First-principles data

CrO6Sr2Ti (P4/mbm) was studied in r2SCAN, where its V/N equals 11 Å3/atom.

CsAlGe2S6 (P1) was studied in PBE, where its V/N equals 27 Å3/atom.

MnFeRhP (I-4) was studied in r2SCAN, where its V/N equals 13 Å3/atom.

F7Fe2Mg (P1) was studied in r2SCAN+U, where its V/N equals 12 Å3/atom.

Bi2BrO4Tb (P4/mmm) was studied in r2SCAN+rVV10, where its V/N equals 17 Å3/atom. Measurements on it find a volume of 17.27 Å³/atom (diffraction).

Within r2SCAN+U, Mn2FeO2(AsO4) (P-1) is found to have a V/N of 12 Å3/atom.

Li2(N3)Cl (Ibam) was studied in PBE, where its V/N equals 16 Å3/atom.

HgNiF5 (C2/m) was studied in r2SCAN+U, where its V/N equals 12 Å3/atom.

CuScSe4Si (I-4) was studied in r2SCAN+rVV10, where its V/N equals 24 Å3/atom.

ordered W0.5Mo0.5O3 (Pmn2_1) was studied in PBE, where its V/N equals 14 Å3/atom.

Within r2SCAN, F4FeLi (P2_1/c) is found to have a V/N of 11 Å3/atom.

Within r2SCAN, BLiO8S2 (Pc) is found to have a V/N of 13 Å3/atom.

KSnF4 (P4/mmm) was studied in PBE, where its V/N equals 16 Å3/atom.

Ga2Li2Ni (R3m) was studied in r2SCAN, where its V/N equals 13 Å3/atom.

Within r2SCAN, Ni2OsRe2W (P2_1/m) is found to have a V/N of 13 Å3/atom.

F6KNb (Cmcm) was studied in PBE, where its V/N equals 28 Å3/atom. In experiments on F6KNb (P-4c2), the volume is 16.85 Å³/atom (diffraction).